Formula	Symmetry	Case	Theory	Remark	Result	experiment
cubic perovskite KNiF3	Pm-3m	+1.5% biaxial strain in the (001) plane	DFT-HSE06	-	net spin moment 0.00 Bohr magnetons per atom	-
Y₄AsO₄Cl	P2/m	-0.5% uniaxial strain along [010]	DFT (LDA)	-	volume 16.2 Å³ per atom	-
TiSn₃S₈	R3̄m	-	PW91	-	ΘD (elastic) 281.9 K	-
KYS₂	R3̄m	+3% biaxial strain in the (0001) plane	PET-OMat-S (machine-learned potential)	-	volume 27.3 Å³ per atom	unstrained KYS2 (R-3m): volume 25.54 Å³/atom (293 K, diffraction)
CuW₂O₆	Fm3̄m	-	PET-OMAD-S (machine-learned potential)	without LO-TO splitting	maximum zone-center phonon frequency (no LO-TO splitting) 991 cm-1	-
In₄Sb₃N	P4̄3m	-	DFT (LDA)	-	average DOS within approximately ±0.2 eV of the Fermi level 0.407 states/eV per atom	-
As₂AlB₃N₆	P3m1	at 8 GPa	GFN1-xTB (tight binding)	-	volume 9.5 Å³ per atom	-
SbTe₂	-	2D form	DFT-PBE	-	average DOS within approximately ±0.2 eV of the Fermi level 0.750 states/eV per atom	-